compound & symmetry & case & observed & theory & remark & result \\
\hline
LaNiBN & P4/nmm & (100) surface, 3.7 Å film & - & DFT-LDA & - & mean distance to the nearest neighbour 1.812 Å; distance between the film's outermost nuclei 1.840 Å; shortest distance between two atoms 1.421 Å \\
Ni & Fm-3m & In_Ni, 12.5% In & - & revTPSS & doubtful & net spin moment of the cell 2.933 μB \\
rhombohedral Sb(11-20) surface & - & 4.4 Å film & Sb (A7, R-3m): work function = 4.56 eV (photoelectric) & PBEsol+D3(BJ) & - & work function 4.20 eV \\
rock-salt MgO & - & - & shear modulus = 131 GPa (periclase, 298 K, VRH aggregate from single-crystal moduli), Young's modulus = 310 GPa (at room temperature, on a single crystal), C11 = 286 GPa (single crystal, 293 K, ultrasonic), C12 = 92 GPa (cubic, single crystal, 298 K), C44 = 157.1 GPa (rock salt, single crystal, 300 K, rectangular parallelepiped resonance), Poisson's ratio = 0.185 (isotropic average of measured elastic constants) & rigid-ion Morse (force field) & - & shear modulus (Hill average) 101.0 GPa; Young's modulus (Hill average) 252.5 GPa; elastic constant C11 295.4 GPa; elastic constant C12 105.1 GPa; elastic constant C44 105.1 GPa; Poisson's ratio (Hill average) 0.250 \\
PtCu3 & C2/m & - & - & DFT (PBEsol) & - & shortest distance between two atoms 2.527 Å \\
KI & Immm & Te_I, under -2.25% of biaxial strain in the (110) plane, 1 in 16 & - & DFT (PBEsol) & - & substitution energy 2.88 eV \\
MgZnO2 & R-3m & - & MgZnO2 (alloy, P63mc): band gap = 4.5 eV (film) & AM05 & - & theoretical smallest direct gap 3.131 eV \\
Cd2HgSeTe2(11-20) surface & P3m1 & 4.5 Å film & - & HSEsol & - & ionization potential 5.87 eV \\
Pb3Ge2Si & P3m1 & - & - & PBEsol+D3 & - & theoretical band gap 0.00 eV \\
ordered Al0.5Ga0.5P0.75As0.25 & Amm2 & - & - & DFT (PBEsol) & - & mean distance from Al to its 4 nearest neighbours 2.388 Å \\
PtAgCuZn(1 1 0) surface & Pmm2 & 4.5 Å film & - & optB88-vdW & doubtful: the k-mesh, or the interpolation on it, may be too coarse & work function 5.09 eV \\
ordered Ge0.25Si0.75(0 1 0) surface & Imm2 & 12.8 Å film, hydrogen-capped & - & rev-vdW-DF2 & - & ionization potential 4.58 eV \\
MnFeNi2Pt4 & I4/mmm & - & - & PET-OMat-S (machine-learned potential) & - & shear modulus (Hill average) 90.90 GPa; Young's modulus (Hill average) 225.7 GPa; highest zone-centre vibration of the computed cell 249.0 cm⁻¹; Poisson's ratio (Hill average) 0.242; longitudinal speed of sound in a polycrystal 4.191 km/s; transverse speed of sound in a polycrystal 2.446 km/s \\
ScTaO4(1 1 0) surface & I41md & 9.5 Å film & - & DFT (PBE) & - & electron affinity 4.00 eV \\
PbHgTe2 & P3m1 & 2D form, 3 layers & - & r2SCAN+D3(BJ) & - & mean distance to the nearest neighbour 2.891 Å; height between the outermost atoms 22.27 Å; mean spacing of the layers 8.471 Å \\
PbSn3O4 & - & Cu_Pb in a sheet, 1 in 4 & - & DFT (PBEsol) & doubtful & net spin moment of the cell 1 μB \\
Cu5Zn2 & R-3m & Mn_Zn, 25% Mn & - & DFT (PBE) & - & lattice constant a 2.616 Å; lattice constant c 44.33 Å; mean distance from the doped site to its 12 nearest neighbours 2.611 Å; change in volume per atom -0.646 % \\
Nb4C2PS & P-6m2 & - & - & DFT (PBE) & - & volume 13.7 Å³ per atom \\
Sn2Si2CGe3 & Pmm2 & Ga_Sn (next to 2 C), 12.5% Ga & - & r2SCAN meta-GGA & - & density of states within about 0.4 eV of the Fermi level 0.131 states/eV per atom \\
rutile VO2 & P42/mnm & (100) surface, 6.9 Å film & - & DFT (PBEsol) & doubtful & surface energy 0.79 J/m² \\
Fe3Co3IrIn & Pmmm & - & - & r2SCAN meta-GGA & doubtful: it includes the strain energy of another functional's geometry & energy of mixing from Fe3Ir4In and Fe3Co4In in the Pmmm structure -22.48 meV/atom \\
Na2SrGeS4 & I-42m & - & - & DFT (PBEsol) & - & energy of formation -1.16 eV per atom \\
Ta2Co(1 0 1) surface & I4/mcm & 7.6 Å film & - & DFT (PBEsol) & - & mean distance to the nearest neighbour 2.466 Å; distance between the film's outermost nuclei 6.085 Å; shortest distance between two atoms 2.384 Å \\
AuCuSn2(11-20) surface & P-3m1 & 8.6 Å film & - & DFT-LDA & - & density of states within about 0.2 eV of the Fermi level 0.436 states/eV per atom \\